## CuScO<sub>2</sub> grown in a hydrogen ambient (10^0 bar, 450 °C, anion share 0.4, Cu share 1) with Mg at a doping level of 10^17.5 cm⁻³ and given a post-growth anneal at 450 °C
VASP (PBEsol with hybrid band edges) results
remark: hydrogen from H2 or its compound with the anion, whichever gives it the lower chemical potential
log₁₀(p/cm⁻³): 16.94
log10 of the compensating charge density in e/cm³: 16.32
thermodynamic supersaturation: -0.335 eV

## orthorhombic IrSi
r²SCAN results
E<sub>form</sub>: -0.7 eV atom⁻¹
experimental value: formation enthalpy = -129 kJ/mol